PBEsol on HSE06 bands+SOC gives HP3-SiS2 a spherically averaged electron mobility μn (300 K) of 131.0 cm2/V·s, a mobility of electrons within the basal plane at T = 300 K of 119.2 cm2/V·s, an electron mobility μe in the c direction at 300 K of 154.7 cm2/V·s, a μe along the stress axis at 300 K of 119.2 cm2/V·s, an average electron mobility perpendicular to the stress at 300 K of 136.9 cm2/V·s and a μh (300 K, directional average) of 23.15 cm2/V·s.
PBEsol on HSE06 bands+SOC predicts that Ga3NP2 (space group I-4m2, No. 119) (-1% uniaxial strain along [001]) has a spherically averaged electron mobility μn (300 K) of 1780 cm2/V·s, a μe along the stress axis at 300 K of 2129 cm2/V·s, an average electron mobility perpendicular to the stress at 300 K of 1606 cm2/V·s, a μh (300 K, directional average) of 201.9 cm2/V·s, a μh along the stress axis at 300 K of 146.6 cm2/V·s and a mean hole mobility transverse to the applied stress at 300 K of 229.5 cm2/V·s.
PBEsol on HSE06 bands+SOC gives MgZnO2 (space group R3m, No. 160) a spherically averaged electron mobility μn (300 K) of 229.8 cm2/V·s, a mobility of electrons within the basal plane at T = 300 K of 230.3 cm2/V·s, an electron mobility μe in the c direction at 300 K of 229.0 cm2/V·s, an average electron mobility μe parallel to the strain plane at 300 K of 229.6 cm2/V·s and an electron drift mobility at 300 K, perpendicular to the strain plane of 230.3 cm2/V·s.
PBEsol on HSE06 bands+SOC predicts that AlBN2 (space group Cm, No. 8) (+1% biaxial strain in the (010) plane) has a spherically averaged electron mobility μn (300 K) of 37.98 cm2/V·s, an average electron mobility μe parallel to the strain plane at 300 K of 27.11 cm2/V·s, an electron drift mobility at 300 K, perpendicular to the strain plane of 59.72 cm2/V·s, a μh (300 K, directional average) of 11.58 cm2/V·s, an average μh in the strain plane at 300 K of 1.670 cm2/V·s and a hole mobility perpendicular to the strained plane at 300 K of 31.41 cm2/V·s.
PBEsol on HSE06 bands+SOC predicts that ZrS3 (space group P21/m) has a spherically averaged electron mobility μn (300 K) of 51.70 cm2/V·s, a μe along the stress axis at 300 K of 51.22 cm2/V·s, an average electron mobility perpendicular to the stress at 300 K of 51.94 cm2/V·s, a μh (300 K, directional average) of 31.97 cm2/V·s, a μh along the stress axis at 300 K of 19.30 cm2/V·s and a mean hole mobility transverse to the applied stress at 300 K of 38.30 cm2/V·s. Experimentally, it has an electron mobility of 10.3 cm²/(V s) (2.3e+16 carriers per cm³, 289 K, Hall mobility, Hall effect).
PBEsol on HSE06 bands+SOC gives Zn2SSe (space group P-4m2) a spherically averaged electron mobility μn (300 K) of 517.2 cm2/V·s, a mobility of electrons within the basal plane at T = 300 K of 513.4 cm2/V·s, an electron mobility μe in the c direction at 300 K of 524.6 cm2/V·s, a μh (300 K, directional average) of 62.46 cm2/V·s, a μh in the basal plane at 300 K of 68.75 cm2/V·s and a μh,c (300 K) of 49.87 cm2/V·s.
PBEsol on HSE06 bands+SOC gives WSTe (space group R3m, No. 160) (at 3 GPa) a spherically averaged electron mobility μn (300 K) of 479.3 cm2/V·s, a mobility of electrons within the basal plane at T = 300 K of 496.0 cm2/V·s, an electron mobility μe in the c direction at 300 K of 445.9 cm2/V·s, a μh (300 K, directional average) of 224.4 cm2/V·s, a μh in the basal plane at 300 K of 279.3 cm2/V·s and a μh,c (300 K) of 114.7 cm2/V·s.
PBEsol on HSE06 bands+SOC predicts that Sr2STe (space group R-3m, No. 166) has a spherically averaged electron mobility μn (300 K) of 55.57 cm2/V·s, a mobility of electrons within the basal plane at T = 300 K of 55.95 cm2/V·s, an electron mobility μe in the c direction at 300 K of 54.82 cm2/V·s, a μh (300 K, directional average) of 36.87 cm2/V·s, a μh in the basal plane at 300 K of 45.50 cm2/V·s and a μh,c (300 K) of 19.61 cm2/V·s.
PBEsol on HSE06 bands+SOC gives AlTe (space group R-3m) (+0.75% biaxial strain in the (0001) plane) a spherically averaged electron mobility μn (300 K) of 89.60 cm2/V·s, an average electron mobility μe parallel to the strain plane at 300 K of 79.33 cm2/V·s, an electron drift mobility at 300 K, perpendicular to the strain plane of 110.2 cm2/V·s, a μh (300 K, directional average) of 212.4 cm2/V·s, an average μh in the strain plane at 300 K of 101.6 cm2/V·s and a hole mobility perpendicular to the strained plane at 300 K of 434.0 cm2/V·s.
PBEsol on HSE06 bands+SOC predicts that wurtzite SiGe (space group P63mc, No. 186) (at 1.5 GPa) has a spherically averaged electron mobility μn (300 K) of 455.6 cm2/V·s, a mobility of electrons within the basal plane at T = 300 K of 609.6 cm2/V·s and an electron mobility μe in the c direction at 300 K of 147.7 cm2/V·s.
PBEsol on HSE06 bands+SOC gives B2AsSb (space group P-4m2, No. 115) (-2.25% uniaxial strain along [001]) (remark: doubtful) a spherically averaged electron mobility μn (300 K) of 1282 cm2/V·s, a μe along the stress axis at 300 K of 246.4 cm2/V·s, an average electron mobility perpendicular to the stress at 300 K of 1800 cm2/V·s, a μh (300 K, directional average) of 3334 cm2/V·s, a μh along the stress axis at 300 K of 3591 cm2/V·s and a mean hole mobility transverse to the applied stress at 300 K of 3205 cm2/V·s.
PBEsol on HSE06 bands+SOC predicts that MgCdS2 (space group R3m, No. 160) has a spherically averaged electron mobility μn (300 K) of 280.3 cm2/V·s, a mobility of electrons within the basal plane at T = 300 K of 283.7 cm2/V·s, an electron mobility μe in the c direction at 300 K of 273.6 cm2/V·s, a μh (300 K, directional average) of 19.32 cm2/V·s, a μh in the basal plane at 300 K of 26.12 cm2/V·s and a μh,c (300 K) of 5.733 cm2/V·s.
PBEsol on HSE06 bands+SOC gives half-Heusler NaMgP a spherically averaged electron mobility μn (300 K) of 313.8 cm2/V·s and a μh (300 K, directional average) of 14.15 cm2/V·s.
PBEsol on HSE06 bands+SOC gives Mg3ZnO4 (space group C2/m) a spherically averaged electron mobility μn (300 K) of 234.2 cm2/V·s.